According to DFT-r2SCAN, CaTc2Si2 (space group No. 139) has a largest atom-resolved magnetic moment of 0.74 μ_B, a J_s of 0.00 T, a modulus of the electron spin polarization P(E_F) of 0.0 % and an energy change from FM to the most stable non-FM ordering of -7 meV per magnetic atom.

At the DFT-r2SCAN level, Ba3Fe2O8 (space group No. 12) shows a largest atom-resolved magnetic moment of 2.08 μ_B, a J_s of 0.00 T and an energy change from FM to the most stable non-FM ordering of -5 meV per magnetic atom.

At the r²SCAN+rVV10 level, Mn2NiBe (space group No. 99) shows a largest atom-resolved magnetic moment of 3.53 μ_B, a J_s of 0.00 T, a modulus of the electron spin polarization P(E_F) of 2 % and an energy change from FM to the most stable non-FM ordering of -198.8 meV per magnetic atom.

According to DFT-r2SCAN, LiMn6In2Sn4 (space group No. 38) has a largest atom-resolved magnetic moment of 3.66 μ_B, a J_s of 0.00 T, a modulus of the electron spin polarization P(E_F) of 0.0 % and an energy change from FM to the most stable non-FM ordering of -32 meV per magnetic atom.

At the r²SCAN+U level, Ba5Co2O10 (space group No. 97) (remark: the magnetic order is undecided) shows a largest atom-resolved magnetic moment of 2.72 μ_B, a J_s of 0.37 T, a modulus of the electron spin polarization P(E_F) of 100 % and an energy change from FM to the most stable non-FM ordering of 3 meV per magnetic atom.

At the DFT-r2SCAN level, Co7Pt (space group No. 187) shows a largest atom-resolved magnetic moment of 1.99 μ_B, a J_s of 1.68 T, a modulus of the electron spin polarization P(E_F) of 64 % and an energy change from FM to the most stable non-FM ordering of 150 meV per magnetic atom.

According to DFT-r2SCAN, VMn2Co3As3 (space group No. 38) has a largest atom-resolved magnetic moment of 3.75 μ_B, a J_s of 0.00 T, a modulus of the electron spin polarization P(E_F) of 0.0 % and an energy change from FM to the most stable non-FM ordering of -9 meV per magnetic atom.

According to DFT-r2SCAN, Gd3AgGa5 (space group R32) has a largest atom-resolved magnetic moment of 7.18 μ_B, a J_s of 1.35 T, a modulus of the electron spin polarization P(E_F) of 8 % and an energy change from FM to the most stable non-FM ordering of 11 meV per magnetic atom.

According to DFT-r2SCAN, CrB-type LaGa has a largest atom-resolved magnetic moment of 0.03 μ_B, a J_s of 0.02 T and a modulus of the electron spin polarization P(E_F) of 42 %.

According to r²SCAN+U, K2NaCrF6 (space group No. 123) has a largest atom-resolved magnetic moment of 2.37 μ_B, a J_s of 0.00 T and an energy change from FM to the most stable non-FM ordering of -6 meV per magnetic atom.

According to r²SCAN+U, LuMnFeO4 (space group R3m) has a largest atom-resolved magnetic moment of 4.03 μ_B, a J_s of 0.00 T and an energy change from FM to the most stable non-FM ordering of -143 meV per magnetic atom.

In the lab, FeF2 (amorphous) shows a saturation moment per atom of 1.3 μB (film, approximate; saturated at high field, below 21 K, magnetization). In the lab, FeF2 (rutile, P42/mnm) shows an ordered moment of 4.05 μB (powder, for Fe, neutron diffraction). According to r²SCAN+U+rVV10, FeF2 (iron(II) fluoride) (space group No. 164) has a largest atom-resolved magnetic moment of 3.49 μ_B, a J_s of 0.65 T and an energy change from FM to the most stable non-FM ordering of -14 meV per magnetic atom.

At the DFT-r2SCAN level, Cs2NiVF6 (space group Fm-3m) shows a largest atom-resolved magnetic moment of 2.35 μ_B, a J_s of 0.39 T and an energy change from FM to the most stable non-FM ordering of 6 meV per magnetic atom.

According to DFT-r2SCAN, Ni3I2O12 (space group No. 3) has a largest atom-resolved magnetic moment of 1.67 μ_B, a J_s of 0.00 T and an energy change from FM to the most stable non-FM ordering of -5 meV per magnetic atom.

According to DFT-r2SCAN, IrO2F2 (space group No. 14) has a largest atom-resolved magnetic moment of 0.74 μ_B, a J_s of 0.00 T, a modulus of the electron spin polarization P(E_F) of 0.0 % and an energy change from FM to the most stable non-FM ordering of -41 meV per magnetic atom.

At the DFT-r2SCAN level, FeBe4Ga (space group No. 216) shows a largest atom-resolved magnetic moment of 1.88 μ_B, a J_s of 0.00 T, a modulus of the electron spin polarization P(E_F) of 0.0 % and an energy change from FM to the most stable non-FM ordering of -156 meV per magnetic atom.